formula  symmetry  functional  result  observed
cubic Ba4NaB3N6  Im-3m  r²SCAN  volume 18 Å³ per atom  volume = 17.72 Å³/atom (diffraction)
tetragonal Sc2Ba3F12  P4/mbm  r²SCAN  isochoric specific heat at 298 K 0.507 J/(g K)  -